Simulation summary

| crystal | space group | system | theory | calculated energy gap [eV] | observed |
|---|---|---|---|---|---|
| InS | No. 194 | two-dimensional structure, number of layers: 2 | PBEsol+D3(BJ) | 1.35 | bulk InS (orthorhombic, Pnnm): band gap = 2.11 eV (single crystal, 10 K, optical absorption) |
| chalcopyrite AgInS$_{2}$(110) | - | d$_{slab}$ = 6.3 Å | HSE06@PBE | 2.56 | bulk AgInS2 (chalcopyrite, I-42d): band gap = 1.9 eV (298 K, low-temperature form) |
| In3P2Sb | Imm2 | (010) surface, 19.3 Å film | HSE06 | 0.99 | - |
| GdCl3 | P63/m | (0001) surface, 6.1 Å film | r2SCAN | 2.80 | - |
| O$_{2}$W | No. 160 | - | HSE06@PBE | 1.83 | - |
| Al$_{2}$InP$_{3}$ | No. 119 | - | HSE06 | 2.25 | - |
| Al$_{2}$LaO$_{6}$Y | No. 155 | - | HSE06@PBE | 6.65 | - |
| cubic KBH4 | F-43m | - | HSE06+D3(BJ) | 7.48 | - |
| ordered GaTe$_{0.5}$Se$_{0.25}$S$_{0.25}$ | No. 6 | - | HSE06@PBE | 1.03 | - |
| O$_{5}$Ta$_{2}$ | No. 65 | - | PBE | 2.21 | O5Ta2 (Amm2): band gap = 4.0 eV (powder, diffuse reflectance) |
| B4 MgO(11-20) | - | d$_{slab}$ = 8.3 Å | r2SCAN | 3.71 | bulk MgO (Fm-3m): band gap = 7.83 eV |
| GeSi$_{2}$(11-20) | No. 156 | d$_{slab}$ = 7.8 Å, hydrogen termination | HSE06 | 1.85 | - |
| BaO$_{6}$PbTi$_{2}$ | No. 99 | - | PBEsol | 1.79 | - |
| La$_{2}$O$_{7}$Ti$_{2}$ pyrochlore | - | - | PBEsol | 2.87 | La2O7Ti2 (monoclinic perovskite, P21): band gap = 3.8 eV |
| rock-salt HNa(110) | - | d$_{slab}$ = 11.9 Å | LDA | 2.64 | - |
| As$_{2}$GaIn$_{2}$P(010) | No. 44 | d$_{slab}$ = 8.3 Å | PBEsol | 0.81 | - |
| InN$_{4}$Sc$_{2}$Y(100) | No. 139 | d$_{slab}$ = 4.6 Å | HSEsol | 2.14 | - |
| O$_{8}$PbS$_{2}$Sr | No. 26 | - | PBE | 4.33 | - |
| ordered In$_{0.75}$Ga$_{0.25}$N | No. 215 | - | WC | 0.00 | - |
| AsIn | - | (110)-oriented slab, with a thickness of about 13 Å | PBE0@PBE | 1.47 | - |
| W2MoS3Se3 | Cm | - | PBE0@PBE | 1.94 | - |
| HfO$_{2}$(100) | No. 137 | d$_{slab}$ = 8.9 Å | LAK | 3.65 | bulk HfO2 (monoclinic, P21/c): band gap = 6.0 eV (approximate) |
| ordered RbO$_{3}$I$_{0.5}$Br$_{0.5}$ | No. 160 | - | GW (G₀W₀@PBEsol) | 5.59 | - |
| wurtzite ZnSe | P63mc | - | PBEsol | 1.28 | band gap = 2.8 eV (wurtzite, 0 K, direct) |
| P$_{2}$S$_{6}$Sn | No. 146 | two-dimensional structure, number of layers: 2 | HSE06@PBE | 2.12 | bulk P2S6Sn (layered rhombohedral R3): band gap = 2.3 eV (single crystal, UV-Vis-NIR transmission) |
| AgNaO$_{6}$TiW | No. 146 | - | GW (G₀W₀@PBEsol) | 3.39 | - |
| AsGa$_{2}$N(11-20) | No. 160 | d$_{slab}$ = 7.1 Å | PBE | 0.48 | - |
| ordered InP$_{0.5}$As$_{0.5}$(100) | No. 31 | d$_{slab}$ = 8.6 Å | PBE | 1.00 | - |
| IIn | No. 63 | - | LDA | 1.15 | - |
| GePtS$_{2}$Se$_{2}$ | No. 10 | two-dimensional structure, 1-layer slab | HSEsol | 1.79 | - |
| Ge2Bi2Se5 | P-3m1 | sheet, 1 layer | PBE0@PBE | 1.60 | - |
| ordered SnSi$_{0.5}$Ge$_{1.5}$N$_{4}$ | No. 6 | - | PBE0 | 3.57 | - |